Cr3W2Ta3N4 in P4mm, at p = 6 GPa
functional: PBE
unit-cell parameter a: 3.009 Å
length of lattice vector c: 14.88 Å
calculated density: 13.83 g cm⁻³
mean nearest-neighbor separation: 2.099 Å
minimum first-shell distance around N: 1.990 Å
distance from N to its farthest first-shell neighbor: 2.287 Å

In2Sc5N7 in C2/m
functional: PBEsol
unit-cell parameter a: 13.94 Å
lattice constant b: 3.207 Å
length of lattice vector c: 7.788 Å
calculated density: 5.678 g cm⁻³
mean nearest-neighbor separation: 2.228 Å
lattice angle β of the conventional cell: 111.9 degrees

MoSeTe in P-6m2
functional: rev-vdW-DF2
unit-cell parameter a: 3.415 Å
length of lattice vector c: 13.54 Å
calculated density: 7.346 g cm⁻³
mean nearest-neighbor separation: 2.638 Å

simple cubic Sb
functional: r2SCAN
unit-cell parameter a: 3.086 Å
calculated density: 6.877 g cm⁻³
mean nearest-neighbor separation: 3.086 Å
measured: a = 3.16 Å (diffraction); Sb (α, R-3m): density = 6697 kg/m³ (298 K)

AlB2-type NbB2 in P6/mmm, +2% uniaxial strain along [0001]
functional: PBEsol
unit-cell parameter a: 3.079 Å
length of lattice vector c: 3.357 Å
calculated density: 6.899 g cm⁻³
mean nearest-neighbor separation: 2.000 Å
minimum first-shell distance around Nb: 2.445 Å
distance from Nb to its farthest first-shell neighbor: 2.445 Å
measured: unstrained NbB2 (AlB2 type, P6/mmm): a = 3.086, c = 3.318 Å; unstrained NbB2 (hexagonal, P6/mmm): density = 6.98 g/cm³

hexagonal close-packed Os, at p = 7.5 GPa
functional: PBEsol
unit-cell parameter a: 2.714 Å
length of lattice vector c: 4.290 Å
calculated density: 23.09 g cm⁻³
mean nearest-neighbor separation: 2.656 Å
minimum first-shell distance around Os: 2.656 Å
distance from Os to its farthest first-shell neighbor: 2.714 Å
measured: Os (hcp, P63/mmc) at ambient pressure: a = 2.735, c = 4.318 Å; Os (hexagonal, P63/mmc) at ambient pressure: density = 22.61 g/cm³

Nb3Ta2ZrN6 in Cm, uniaxial strain ∥ [001]: -1.5%
functional: PBEsol
unit-cell parameter a: 12.20 Å
lattice constant b: 2.996 Å
length of lattice vector c: 7.444 Å
calculated density: 10.70 g cm⁻³
mean nearest-neighbor separation: 2.169 Å
minimum first-shell distance around Nb: 2.173 Å

TiSnBa2O6 in P4/mmm, under biaxial strain of +1.6% in the (001) plane
functional: PBE
unit-cell parameter a: 5.896 Å
length of lattice vector c: 4.082 Å
calculated density: 6.287 g cm⁻³
mean nearest-neighbor separation: 2.209 Å
minimum first-shell distance around Sn: 2.041 Å
distance from Sn to its farthest first-shell neighbor: 2.143 Å

V4MnMgO8 in Imm2
functional: PBE+U
unit-cell parameter a: 5.967 Å
lattice constant b: 6.108 Å
length of lattice vector c: 8.723 Å

ZrPCl in P3m1, under biaxial strain of -2.4% in the (0001) plane
functional: PBE+D3(BJ)
unit-cell parameter a: 3.568 Å
length of lattice vector c: 5.959 Å
calculated density: 3.984 g cm⁻³
mean nearest-neighbor separation: 2.555 Å
minimum first-shell distance around Cl: 2.692 Å
distance from Cl to its farthest first-shell neighbor: 2.692 Å

ordered Mg0.8Zn0.2O in I4/m, under biaxial strain of +2% in the (001) plane
functional: PBEsol
unit-cell parameter a: 6.812 Å
length of lattice vector c: 4.163 Å
calculated density: 4.171 g cm⁻³
mean nearest-neighbor separation: 2.082 Å
minimum first-shell distance around Zn: 2.081 Å
distance from Zn to its farthest first-shell neighbor: 2.189 Å

Ag6MnNi2O6 in C2/c
functional: PBE+U
unit-cell parameter a: 12.45 Å
lattice constant b: 12.03 Å
length of lattice vector c: 6.697 Å
lattice angle β of the conventional cell: 109.3 degrees

AgCdVO4 in Pnma, -3.6% uniaxial strain along [001]
functional: PBE
unit-cell parameter a: 10.16 Å
lattice constant b: 7.146 Å
length of lattice vector c: 5.325 Å
calculated density: 5.756 g cm⁻³
mean nearest-neighbor separation: 1.894 Å
minimum first-shell distance around O: 1.707 Å
measured: AgCdVO4 (Pnma): a = 9.786, b = 6.994, c = 5.439 Å (diffraction, on the paper's own axes)

InCuO in Cmme, at 3 GPa
functional: PBEsol
remark: doubtful
unit-cell parameter a: 5.987 Å
lattice constant b: 8.766 Å
length of lattice vector c: 3.497 Å
relative volume variation: -8.260 %

CoCsF3 in C2
functional: PBE+U
unit-cell parameter a: 10.89 Å
lattice constant b: 6.295 Å
length of lattice vector c: 8.463 Å
lattice angle β of the conventional cell: 115.5 degrees

ordered Sn0.1Si0.9 in I-4m2
functional: PBEsol
unit-cell parameter a: 3.914 Å
length of lattice vector c: 27.79 Å
calculated density: 2.897 g cm⁻³
mean nearest-neighbor separation: 2.383 Å